DFT results

crystal; symmetry; system; theory; remark; result; lab value
AlC2Nb2W; P3m1, #156; -; TM; doubtful: it includes the strain energy of another functional's geometry; formation energy per atom -0.41 eV/atom; -
Ca3O7Sc2; I4/mmm, #139; -; r²SCAN+rVV10; -; DOS within ~0.4 eV of EF 0.831 states/eV per atom; -
BiCuPb; F-43m, #216; -; r²SCAN; -; computed bandgap energy 0.00 eV; -
Ag3GaLa; Cm, #8; -; HSE; -; volume per atom 21.7 Å³/atom; -
CsF6Pb2Rb; Pm, #6; -; PET-MAD-S 1.6 (machine-learned potential); -; formation energy per atom -2.68 eV/atom; -
PbSSe2TeZn3; Cm, #8; -; OFR2; -; formation energy per atom -0.56 eV/atom; -
Zn2VN3; Cmc21; on the lattice of Zn2TaN3; HSE; -; computed minimum direct band gap 2.532 eV; Zn2VN3 (alloy, P63mc): band gap = 2.15 eV (film, optical transmittance edge)
BiKNa2; Fm-3m, #225; lattice parameters set to KNa2Sb values; PBEsol+D3(BJ); -; "ν (Hill average) 0.201; longitudinal wave speed cL in a polycrystal 3.347 km s⁻¹; aggregate shear-wave velocity VS 2.048 km s⁻¹; θD from elastic constants 226.4 K"; -